DFT results

* Ti5CuAl4 in P4/mmm: EAM (force field) wavenumber of the lowest-lying optical phonon at the Brillouin zone centre (negative if imaginary) 42.73 cm⁻¹
* hexagonal ordered Si0.5Ge0.5 in P-6m2, +3.6% shear deformation between [0001] and [11-20]: hybrid DFT (HSE06) (remark: without LO-TO splitting) top zone-centre optical mode 474 cm⁻¹; vs expt.: Si0.5Ge0.5 (diamond-type random alloy, Fd-3m): highest zone-centre phonon 490 cm⁻¹ (film, 300 K, Raman scattering)
* rhombohedral strontium carbonate (SrCO3) in R3m: r2SCAN+D3(BJ)-ATM wavenumber of the lowest-lying optical phonon at the Brillouin zone centre (negative if imaginary) 150.6 cm⁻¹, average ε∞ 2.736, directionally averaged long-wavelength refractive index 1.654, birefringence Δn (ne − no) -0.186; vs expt.: SrCO3 (Pnma): refractive index 1.61 (at 589 nm); SrCO3 (strontianite, Pnma): size of the birefringence 0.148 (at 589 nm)
* orthorhombic platinum digermanide (PtGe2) in Pnnm, (001)-plane biaxial strain: +1%: HISS average volume per atom 17.5 Å3/atom; vs expt.: unstrained PtGe2 (Pnnm): volume 17.39 Å³/atom (diffraction)
* tetragonal Cu2InRh in P4/mmm: hybrid DFT (HSE06) density of states within about 0.2 eV of the Fermi energy 0.187 states/eV per atom, mean magnitude of the group velocity on the Fermi surface 7.944 10⁵ m/s, polycrystalline shear modulus in the Voigt-Reuss-Hill approximation 62.35 GPa, modulus of elasticity (Hill average) 163.6 GPa, C11 206.5 GPa, C12 146.3 GPa
* orthorhombic scandium digermanide (ScGe2) in Cmcm, +3.6% axial strain in the [001] direction: DFT (LDA) density of states within about 0.2 eV of the Fermi energy 0.368 states/eV per atom, strain energy 11.48 meV atom⁻¹, uniaxial stress (+ tensile, − compressive) 5.799 GPa
* orthorhombic AgAuCaCdMg in C222_1: hybrid DFT (HSE06) average volume per atom 23.4 Å3/atom
* rhombohedral ordered Ga0.25Al0.75Sb0.75As0.25 in R3m: hybrid DFT (HSE06) (remark: doubtful: it includes the strain energy of another functional's geometry) formation energy from the elements -0.33 eV per atom
* Sr2SnSe3 in P-3m1: DFT-PBEsol electron effective mass 0.23 m₀
* RbAgC2 in P4/mmm: hybrid DFT (HSE06) density 3.271 g/cm3, mean nearest-neighbour distance 1.949 Å, cell parameter a 4.556 Å, unit-cell parameter c 5.316 Å, average Rb-site bond length (8 nearest neighbors) 3.281 Å
* WZrS2Se2 in P3m1: optB88-vdW density of states within about 0.2 eV of the Fermi energy 0.300 states/eV per atom
* triclinic AgInMnS3 in P1: DFT (r2SCAN) polycrystalline shear modulus in the Voigt-Reuss-Hill approximation 15.50 GPa, modulus of elasticity (Hill average) 42.76 GPa, highest zone-center phonon frequency of the computed cell 339.1 cm⁻¹, highest spin magnetic moment among all atomic sites 4.287 Bohr magnetons, Poisson's ratio (Voigt–Reuss–Hill average) 0.379, longitudinal wave velocity of the polycrystalline aggregate 4.256 km/s
* rhombohedral ordered Ge0.1Sn0.9 in R3m: DFT (r2SCAN) formation energy from the elements 0.02 eV per atom
* BaGa4Zn3 in P4/mmm: hybrid DFT (HSE06) calculated Eg 0.00 eV
* trigonal ordered WSe1.25Te0.75 in P3m1, uniaxial strain ∥ [1-100]: +3%, transverse dimensions constant: r2SCAN0 calculated Eg 1.44 eV
* orthorhombic AgCaLaSeTe2 in Cmcm: TM average volume per atom 28.5 Å3/atom
* cubic Al7Co in Fm-3m, lattice fixed to that of CoPd7: hybrid DFT (HSE06) calculated Eg 0.00 eV
* B2 ruthenium aluminide in Pm-3m, -4.5% axial strain in the [111] direction: CHGNet 0.3.0 (machine-learned potential) strain energy 13.43 meV atom⁻¹, uniaxial stress (+ tensile, − compressive) -7.884 GPa
* tetragonal AgMg2Zr2 in I4/mmm: DFT (r2SCAN) density 5.330 g/cm3, mean nearest-neighbour distance 2.968 Å, cell parameter a 3.136 Å, unit-cell parameter c 21.48 Å, average Mg-site bond length (12 nearest neighbors) 3.100 Å
* Hf3TiCN3 in Pm-3m: RPA@r2SCAN formation energy from the elements -1.60 eV per atom
* orthorhombic gadolinium scandate, +2% axial strain in the [100] direction: B1WC total magnetic moment per atom 1.40 μB per atom
* tetragonal BaPdSi2Sn in I4mm: LAK density of states within about 0.2 eV of the Fermi energy 0.348 states/eV per atom
* trigonal ordered Hf0.2Ti0.8S0.6Se1.4 in P3m1: rVV10 formation energy from the elements -1.21 eV per atom
* hexagonal HgO2Sr in P6_3/mmc, lattice fixed to that of CaHgO2: r2SCAN+D3(BJ)-ATM calculated minimum direct energy gap 2.938 eV